Crystal & Space group & System & expt. & Method & Result \\
\hline
HNaO$_{7}$P$_{2}$Zn & P$\bar{1}$ & under uniaxial strain of +3% in the [100] direction, other dimensions fixed & - & PBE & average electron effective mass 0.49 m₀ \\
AuCu3-type In$_{3}$Y & Pm$\bar{3}$m & - & band gap 0 eV (a metal, no gap) & LDA & calculated energy band gap 0.00 eV \\